Calculated properties

With r²SCAN+rVV10, we obtain for an atomically thin sheet of GeTiO3 in R-3 (1 layer) a VBM depth below vacuum of 6.09 eV.
With HSE06@PBE, we obtain for an atomically thin sheet of GaS in R-3m (1 layer) a VBM depth below vacuum of 6.78 eV. In experiments on GaS (P63/mmc), the ionisation energy is 6.5 eV (ultraviolet photoemission in ultrahigh vacuum).
Calculations on a sheet of GaSBr with PBEsol yield a VBM depth below vacuum of 6.27 eV.
Calculations on a (010)-oriented surface of ordered Cd0.6Hg0.2Zn0.2Te in Cm (4.5 Å film) with PBEsol yield a VBM depth below vacuum of 5.29 eV.
With LDA, we obtain for an atomically thin sheet of PtS2 in P-3m1 (2 layers) a VBM depth below vacuum of 5.61 eV.
Calculations on an atomically thin sheet of ordered CdI0.25Br1.25Cl0.5 with LDA (remark: doubtful) yield a VBM depth below vacuum of 6.85 eV.
With r²SCAN, we obtain for a sheet of CdSn5O6 in Pmm2 (1 layer) (remark: doubtful) a VBM depth below vacuum of 5.01 eV.
Calculations on a sheet of 1T-HfS2 in P-3m1 (2 layers) with vdW-DF-cx yield a VBM depth below vacuum of 6.37 eV.
With HSE06@PBE, we obtain for a (100)-oriented surface of InGa2N3 in Cmc21 (9.9 Å film) a VBM depth below vacuum of 6.84 eV.
With PBEsol, we obtain for a (11-20)-oriented surface of Be3HgS2Se2 in R3m (3.6 Å film) a VBM depth below vacuum of 6.23 eV.
Calculations on an atomically thin sheet of ordered MoTe0.25Se0.25S1.5 with HSE03 (remark: doubtful) yield a VBM depth below vacuum of 5.66 eV.
With PBEsol, we obtain for a (11-20)-oriented surface of AlB2P3 in P3m1 (8.5 Å film) a VBM depth below vacuum of 5.20 eV.
With HSE06@PBE, we obtain for the (001) surface of AgP2 in P21/c (10.9 Å film) (remark: doubtful: the step to a band edge, which was taken from another method's bands, may not hold here) a VBM depth below vacuum of 5.49 eV.
Calculations on a (010)-oriented surface of orthorhombic MgGeN2 (13.3 Å film) with PBE yield a VBM depth below vacuum of 5.48 eV.
With revPBE+D3(BJ), we obtain for a (010)-oriented surface of Sb2STe2 in C2/m (6.2 Å film) a VBM depth below vacuum of 4.72 eV.
With PBE+D3(BJ), we obtain for a (010)-oriented surface of Mg5ZnO6 in Cmmm (12.7 Å film) a VBM depth below vacuum of 4.21 eV.
With optB88-vdW, we obtain for a (10-10)-oriented film of Al5GaN6 (about 9 Å thick ({11-20} on the underlying hexagonal axes), with B for the outermost Al) a VBM depth below vacuum of 6.50 eV.
With PBEsol, we obtain for the (11-20) surface of InGaAlP3 in P3m1 (7.9 Å film) a VBM depth below vacuum of 5.46 eV.
With HSE06@PBE, we obtain for a (111)-oriented surface of antifluorite K2Se (4.3 Å film) a VBM depth below vacuum of 3.91 eV.
With HSE06@PBE, we obtain for a (111)-oriented surface of Mg3P2 in Pn-3m (3.5 Å film) a VBM depth below vacuum of 4.75 eV.
Calculations on the (001) surface of ZnWO4 in P2/c (10.0 Å film) with PW91 yield a VBM depth below vacuum of 7.56 eV.
With MS2, we obtain for an atomically thin sheet of Al4TeSeSO (remark: doubtful) a VBM depth below vacuum of 4.77 eV.
Calculations on the (100) surface of BaCaZr2O6 in Imm2 (11.8 Å film) with PBE (remark: doubtful: the cells may differ in a second way, such as a distortion that only some of them made, so their differences needn't come from the stated change) yield a VBM depth below vacuum of 5.40 eV.
With r²SCAN, we obtain for the (010) surface of Y2O3 in Pccn (6.1 Å film) a VBM depth below vacuum of 5.95 eV.